First-principles data

Formula, Space group, Case, lab value, Theory, Remark, Result
N₂SrTi, P4/nmm, -, "a = 3.882, c = 7.701 Å (powder, diffraction)", DFT (PBEsol), -, a-axis length 3.858 angstrom; unit-cell parameter c 7.653 angstrom; density ρ 4.767 g/cc; avg. NN distance r_NN 2.068 angstrom; d_min(N–first shell) 1.825 angstrom; maximum first-shell N–neighbour separation r_max 2.038 angstrom
LuMg₆Sc, P6̄m2, +5.4% shear strain between [11-20] and [0001], -, rVV10, -, "near-Fermi-level density of states (DOS, window half-width ≈ 0.2 eV) 0.859 states/eV per atom; elastic strain energy 3.764 meV atom⁻¹; tangential stress 0.976 GPa"
GaO₇PPb₃, P6₃mc, -, -, DFT (PBE), -, volume 16.9 A^3/atom
ordered Si₁.₅Ge₀.₅C, Cm, -, -, DFT (PBEsol), -, "near-Fermi-level density of states (DOS, window half-width ≈ 0.4 eV) 0.149 states/eV per atom"
nickel monoaluminide (NiAl), P6̄m2, -, NiAl (Pm-3m): volume = 11.96 Å³/atom (diffraction), PET-OMat-S (machine-learned potential), -, volume 12.5 A^3/atom
PbSnO3, P4mm, on the lattice of PbTiO3, "unstrained PbSnO3 (Fd-3m): band gap = 2.8 eV (powder, UV-vis diffuse reflectance)", GW (G0W0@PBE), -, computed energy gap 3.41 eV
CaPb3S2Se2, R-3m, -, -, PET-OMAD-S (machine-learned potential), -, bulk modulus 51 GPa
Mo₃ReS₆Se₂, P3m1, +4.5% biaxial strain in the (0001) plane, -, rev-vdW-DF2, -, volume 19.5 A^3/atom
NbS2Cl2, C2/m, -, -, DFT (r2SCAN), -, computed minimum direct energy gap 1.620 eV
ditantalum silicide (Ta₂Si), I4/mcm, -, "formation enthalpy = -30.7 kcal/mol, or -0.444 eV/atom (tetragonal)", MS2, doubtful: it includes the strain energy of another functional's geometry, ΔH_f -0.48 eV atom⁻¹
B2 GaRu, -, -, volume = 13.64 Å³/atom (diffraction), LAK, -, volume 14.2 A^3/atom
FeSi-type RuSi, P213, -2.25% biaxial strain in the (001) plane, -, MACE-MPA-0 (machine-learned potential), -, volume 12.9 A^3/atom